crystal & space group & lab value & theory & enthalpy of formation [eV/atom] \\
\hline
orthorhombic CaRbCs₂Cl₅ & Pmc2₁ & - & r2SCAN+rVV10 & -2.5 \\
Cs2CeCl6 & P-3m1 & Cs2CeCl6 (phase not stated): formation enthalpy = -1974.1 kJ/mol, or -2.2733 eV/atom (298 K) & r2SCAN & -2.4 \\
trigonal Ni₃KSe₆ & P3̄1m & - & r2SCAN+rVV10 & -0.5 \\
Sc2Hf2Ru7As6 & Fmmm & - & r2SCAN & -0.8 \\
trigonal LaNa₃As₂ & P3̄m1 & - & r2SCAN & -0.9 \\
rhombohedral ThGd₂O₂N₂ & R3̄m & - & r2SCAN & -2.7 \\
monoclinic RhSCl & P2/m & - & r2SCAN+rVV10 & -0.5 \\
rhombohedral CrSbO₃ & R3m & - & r2SCAN+U & -1.8 \\
monoclinic NaC₂N₃ & C2 & - & r2SCAN & -0.2 \\
monoclinic Zr₂YLa₂Si₄ & Pc & - & r2SCAN & -0.8 \\
Ba2OTe & P4/nmm & - & r2SCAN+rVV10 & -2.5 \\
tetragonal Pd₂BiLiO₄ & P4/nmm & - & r2SCAN & -1.1 \\
cubic InPd₃ & Pm3̄m & InPd3 (I4/mmm): formation enthalpy = -212.6 kJ/mol (powder, 320 K, liquid-tin solution calorimetry) & PBE & -0.4 \\
orthorhombic PtOsW & Pnma & - & r2SCAN & -0.1 \\
GeSi2O6 & I-42m & - & r2SCAN & -2.6 \\
rhombohedral RbN₃ & R3̄m & RbN3 (I4/mcm): formation enthalpy = -0.29 kJ/mol, or -0.000751 eV/atom & r2SCAN+rVV10 & -0.2 \\